Simulation summary

| Crystal | Symmetry | System | Functional | Remark | Result | observed |
|---|---|---|---|---|---|---|
| AlB3N2P2 | - | ultrathin sheet, ε_biax = +3% in plane | HSE06 | doubtful | ionization potential 6.29 eV | - |
| AlInN2 | R-3m | - | PET-OMat-S (machine-learned potential) | - | formation energy -0.37 eV per atom | - |
| Zn2HfSiO6 | R3 | - | PBE | - | mean electron effective mass 0.35 electron masses | - |
| In3Ag5O4 | C2/m | - | SevenNet-0 (machine-learned potential) | - | volume 19.2 Å³ per atom | - |
| MgCd4S4Se | R3m | - | PET-OMat-S (machine-learned potential) | without LO-TO splitting | highest zone-center phonon frequency 350 cm⁻¹ | - |
| PtCuAl | P3m1 | - | EAM (force field) | doubtful: it relaxed to a cell whose proportions differ from the given one's by over 8% | bulk modulus 148 GPa | - |
| Ca3ZnF8 | Cmmm | (100)-plane biaxial strain: -3.6% | HSE06 | - | calculated smallest direct gap 8.146 eV | - |
| Pb2FeNbO6 | P4/mmm | -0.8% biaxial strain in the (001) plane | MACE-MPA-0 (machine-learned potential) | - | volume 13.3 Å³ per atom | - |
| Co3Au3Sn2 | R-3m | - | vdW-DF-cx | - | density of states within about 0.2 eV of the Fermi level 0.938 states/eV per atom; spin polarisation near the Fermi level -55.26 %; largest spin moment on one atom 1.618 μB | - |
| CdZnSe2 | P3m1 | ε = +1.5% along [0001], all other strain components zero | PBE0@PBE | - | calculated band gap 2.24 eV | unstrained CdZnSe2 (alloy, F-43m): band gap 2.1 eV (experimental value quoted from Adachi's 2009 compilation) |
| FeCoB2 | Amm2 | +1% [100] uniaxial strain | LDA | - | net magnetic moment 0.18 μB per atom | - |
| Cs2LiGaH4F2 | C2/m | -2% [001] uniaxial strain | PBEsol | - | longest distance from H to its first shell of neighbours 1.721 Å; mean transverse strain 0.183 % | - |
| GeSi9 | Imm2 | - | HSE06@PBE | - | calculated band gap 1.07 eV | - |
| AlGa2P3O12 | C2 | +1% [010] uniaxial strain | PBE | - | volume 13.7 Å³ per atom | - |
| MnSe | P4/nmm | on the lattice of FeSe | rev-vdW-DF2 | - | Drude plasma energy (along c) 0.992 eV; resistivity times mean free path, ρλ (mean over directions) 23.33 10⁻¹⁶ Ω m²; resistivity times mean free path, ρλ (in the basal plane) 16.41 10⁻¹⁶ Ω m²; resistivity times mean free path, ρλ (along c) 147.9 10⁻¹⁶ Ω m² | - |
| ReMoO6 | P4/mmm | -1% [100] uniaxial strain | r²SCAN | - | volume 13.3 Å³ per atom | - |
| Nb2TiVSe8 | C2/m | - | WC | - | density of states within about 0.4 eV of the Fermi level 0.600 states/eV per atom; spin polarisation near the Fermi level 26.02 %; largest spin moment on one atom 1.289 μB | - |
| TiHfCN | Pm | +0.8% [001] uniaxial strain | r²SCAN | - | lattice constant a 6.311 Å; lattice constant b 4.413 Å; lattice constant c 7.098 Å; density 9.476 g/cm³; mean distance to the nearest neighbour 2.186 Å; shortest distance from Hf to its first shell of neighbours 2.200 Å | - |
| In2AlP3 | P-3m1 | P-3m1 order with 17% unlike pairs | PBE | - | formation energy -0.08 eV per atom | - |
| Al4P3As | Pm | - | PET-OMat-S (machine-learned potential) | - | bulk modulus 79 GPa | - |
| BaSrZr2Se6 | P-6m2 | - | PBE | - | density 5.156 g/cm³; mean distance to the nearest neighbour 2.867 Å; lattice constant a 7.155 Å; lattice constant c 6.401 Å; mean distance from the Se site to its 2 nearest neighbours 2.690 Å | - |
| Cs2O | R-3m | (0001)-plane biaxial strain: -2% | HSE06@PBE | - | calculated band gap 1.88 eV | Cs2O (R-3m): band gap 2.0 eV (n-type) |
| AlB2-type TaB2 | P6/mmm | - | SevenNet-l3i5 (machine-learned potential) | - | formation energy -0.66 eV per atom | formation enthalpy -52 kcal/mol (hexagonal) |
| ScSb3Se4Te2 | R3m | +1% uniaxial strain along [0001] | PBE+D3(BJ) | doubtful: the gap is so narrow that the bands may be inverted | mean electron effective mass 0.15 electron masses | - |